Simulation summary

At the PBE level, In3AuSn (Cm) (on the lattice of In3CuSn) (remark: doubtful: the k-mesh, or the interpolation on it, may be too coarse) shows a density of states within about 0.2 eV of the Fermi energy of 0.355 states/eV per atom.
According to vdW-DF-cx, CdZnW2O8 (P2, No. 3) (biaxially strained by -2% in the (001) plane) has a calculated minimum direct band gap of 2.881 eV.
At the PBE+D3(BJ) level, HfSnSe4 (P-3m1, No. 164) shows a calculated minimum direct band gap of 0.954 eV.
At the MACE-MPA-0 (machine-learned potential) level, Mn6IrNiN2 (P4/mmm, No. 123) shows a cell volume per atom of 11 Å3/atom.
According to PBEsol, Zr3HfO8 (Pmm2, No. 25) has an electron effective mass of 0.78 m_e.
At the r2SCAN level, Al3As2Sb (I-4m2, No. 119) (Imm2 atomic arrangement) shows a relative energy vs. I-4m2 ordering of 0.000 meV per atom.
According to TPSS, TaMoN2 (P-6m2, No. 187) has a density of states within about 0.2 eV of the Fermi energy of 0.565 states/eV per atom and an average Fermi velocity of 3.415 10⁵ m/s.
According to MACE-MPA-0+D3(BJ) (machine-learned potential), B4N3As (P-6m2, No. 187) has a ΔH_f of 0.1 eV atom⁻¹.
According to PBEsol, Mg2AsI (R3m, No. 160) (uniaxial strain ε = +1.5% along [11-20]) (remark: without LO-TO splitting) has a highest optical phonon frequency at Γ of 343 1/cm.
At the PET-OMat-S (machine-learned potential) level, YAgGe (P-62m) (-1% uniaxial strain along [11-20]) shows a strain energy per atom of 0.676 meV per atom and a uniaxial tensile stress (negative in compression) of -1.024 GPa.
At the PBEsol level, Na4Mn4PAs3 (P4mm, No. 99) shows a ΔH_f of -0.4 eV atom⁻¹.
At the LDA level, Ga4TeSeS2 (P3m1) shows a ΔH_f of -0.6 eV atom⁻¹.
According to AM05, CoAuSi2As2 (R3m, No. 160) has a density of states within about 0.2 eV of the Fermi energy of 0.586 states/eV per atom.
According to MACE-MPA-0 (machine-learned potential), Ba2BiSbO6 (R-3, No. 148) (biaxially strained by -0.8% in the (10-10) plane) has a cell volume per atom of 16 Å3/atom. When unstrained Ba2BiSbO6 (R-3) is measured, the volume is 15.66 Å³/atom (diffraction).
According to r2SCAN, PbHgSe2 (P4/mmm, No. 123) (at p = 1.5 GPa) has a unit-cell edge length a of 4.190 Å, a c-axis length of 5.903 Å, a ρ of 9.065 g cm⁻³ and an average nearest-neighbour interatomic distance of 2.951 Å.
At the WC level, CaFe2HfO6 (R32, No. 155) shows a density of states within about 0.2 eV of the Fermi energy of 0.527 states/eV per atom, a spin polarisation in the vicinity of the Fermi level of -61.64 % and a maximum atom-resolved spin moment of 2.752 μ_B.